Simulation summary

Compound & Space group & Case & observed & Method & Remark & Result \\
\hline
trigonal CdZnTe$_{2}$ & P3m1 & under biaxial strain of -1.6% in the (0001) plane & - & hybrid DFT (HSE06) & - & computed smallest direct gap 1.468 eV \\
Bi$_{2}$S$_{3}$ & - & free-standing 2D crystal, both in-plane lattice constants changed by +2% & - & DFT (PBEsol) & - & hole mass (harmonic mean over directions) 1.481 m_e; energy relative to the unstrained cell 3.590 meV/atom; mean in-plane stress, positive in tension 0.734 N/m \\
orthorhombic ZrPtSi & Pnma & under biaxial strain of +3% in the (001) plane & unstrained ZrPtSi (Pnma): volume 16.17 Å³/atom (295 K, diffraction) & DFT (PBEsol) & - & volume 16.7 Å³/atom \\
Al5PAs4 & R3m & - & - & PET-MAD-S 1.6 (machine-learned potential) & - & lowest optical phonon at the zone centre (negative if imaginary) 53.63 cm⁻¹ \\
HfSnTe2Se2 & - & sheet & - & DFT (PBE) & - & lattice constant a 3.869 Å; lattice constant b 7.021 Å; mean distance to the nearest neighbour 2.759 Å; height between the outermost atoms 3.425 Å \\
orthorhombic LiMoPO$_{5}$ & Pnma & +1% equibiaxial strain in (100), other strain components zero & - & DFT-LDA & - & mean distance to the nearest neighbour 1.687 Å; shortest distance from Mo to its first shell of neighbours 1.887 Å; longest distance from Mo to its first shell of neighbours 2.109 Å \\
tetragonal Ca$_{3}$AlNbO$_{7}$ & I4mm & - & - & DFT (PBEsol) & - & volume 12.1 Å³/atom \\
cubic Sn$_{3}$Si$_{5}$ & P$\bar{4}$3m & lattice fixed to that of Sn$_{3}$Ge$_{5}$ & - & HSE03 & - & computed smallest direct gap 0.880 eV \\
PbO & - & sheet, +2% uniaxial strain along a shortest lattice vector, other dimensions held & - & DFT (r2SCAN) & - & lowest optical phonon at the zone centre (negative if imaginary) -65.63 cm⁻¹ \\
orthorhombic FeNiBi$_{2}$ & Cmmm & +2.4% strain along the [100] axis, no transverse cell relaxation & - & DFT (PBEsol) & - & computed band gap 0.00 eV \\
trigonal GaAlPSb & P3m1 & - & - & DFT (PBE) & - & lowest optical phonon at the zone centre (negative if imaginary) 37.99 cm⁻¹ \\
orthorhombic SnGeSi$_{2}$O$_{8}$ & Cmm2 & - & - & SevenNet-0+D3(BJ) (machine-learned potential) & - & shear modulus (Hill average) 130.9 GPa; Young's modulus (Hill average) 330.4 GPa \\
Al2PAs & R-3m & - & - & DFT (PBEsol) & - & elastic constant C33 150.3 GPa; elastic constant C44 59.06 GPa; Poisson's ratio (Hill average) 0.288; longitudinal speed of sound in a polycrystal 6.465 km/s; transverse speed of sound in a polycrystal 3.527 km/s; elastic Debye temperature 455.7 K \\
orthorhombic NbMo & Cmmm & - & - & DFT (PBE) & - & density of states within about 0.2 eV of the Fermi level 0.631 states/eV per atom; mean Fermi velocity 7.460 10⁵ m/s \\
orthorhombic La$_{3}$Ni$_{8}$Si$_{6}$ & Fmmm & - & - & DFT (PBE) & - & largest spin moment on one atom 0.000 μB \\
hexagonal InScO$_{3}$ & P6$_{3}$/mmc & - & - & DFT (r2SCAN) & - & volume 12.8 Å³/atom \\
trigonal In$_{2}$GaP$_{3}$ & P3m1 & - & - & DFT (PBEsol) & - & energy of formation -0.24 eV/atom \\
monoclinic ZrSi$_{5}$N$_{8}$ & Pm & -2.4% equibiaxial strain in (100), other strain components zero & - & DFT (PBE) & - & energy relative to the unstrained cell 20.16 meV/atom; mean in-plane stress, positive in tension -11.80 GPa \\
GaAlN2 & P3m1 & -1% biaxial strain in the (11-20) plane & - & SevenNet-0 (machine-learned potential) & - & energy relative to the unstrained cell 2.404 meV/atom; mean in-plane stress, positive in tension -3.452 GPa \\
rutile VO$_{2}$ & P4$_{2}$/mnm & - & volume 9.77 Å³/atom (diffraction) & TPSS & - & volume 9.8 Å³/atom \\
hexagonal In$_{2}$SeS & P$\bar{6}$m2 & - & - & r²SCAN+D3(BJ) & - & mean electron mass 0.14 m_e \\
orthorhombic AuAg$_{2}$Sb$_{3}$ & Fmm2 & lattice fixed to that of AuAg$_{2}$In$_{3}$ & - & DFT (PBEsol) & doubtful & density of states within about 0.2 eV of the Fermi level 0.411 states/eV per atom \\
tetragonal Sr$_{2}$VNbO$_{6}$ & P4/mmm & under biaxial strain of -1.5% in the (001) plane & - & DFT (PBE) & - & net moment 0.17 μB/atom \\
monoclinic AlIn$_{5}$As$_{6}$ & Cm & -1% strain applied along the [010] axis & - & DFT (PBEsol) & - & lattice constant a 7.388 Å; lattice constant b 12.62 Å; lattice constant c 7.388 Å; density 5.381 g/cm³; mean distance to the nearest neighbour 2.554 Å; shortest distance from In to its first shell of neighbours 2.606 Å \\
trigonal PtCuAl & P3m1 & - & - & EAM (force field) & doubtful: it relaxed to a cell whose proportions differ from the given one's by over 8% & lowest optical phonon at the zone centre (negative if imaginary) 79.62 cm⁻¹ \\
tetragonal TlAlSe$_{2}$ & I4/mcm & under biaxial strain of +0.75% in the (100) plane & - & DFT-LDA & - & computed smallest direct gap 0.192 eV \\
rhombohedral ZnSiSb$_{2}$ & R3m & - & - & PET-OMAD-S (machine-learned potential) & without LO-TO splitting & top optical phonon 359 cm-1 \\
LaAgO2 & R-3m & at 2.5 GPa & - & PBE+SOC & - & volume 19.2 Å³/atom \\
tetragonal CaTiO$_{3}$ & - & - & volume 11.76 Å³/atom (298 K, diffraction) & DFT (PBE) & - & volume 11.5 Å³/atom \\
tetragonal NbWAl$_{6}$ & P4/mmm & - & - & DFT (r2SCAN) & - & density 5.946 g/cm³; mean distance to the nearest neighbour 2.701 Å; lattice constant a 3.820 Å; lattice constant c 8.395 Å; mean distance from the Nb site to its 12 nearest neighbours 2.811 Å \\
rhombohedral GaAlAsSb & R3m & +2% equibiaxial strain in (10$\bar{1}$0), other strain components zero & - & PET-MAD-S 1.6 (machine-learned potential) & - & energy relative to the unstrained cell 9.234 meV/atom; mean in-plane stress, positive in tension 2.705 GPa \\
FeNiB2 & Amm2 & -1% uniaxial strain along [010] & - & DFT (PBEsol) & - & volume 7.7 Å³/atom \\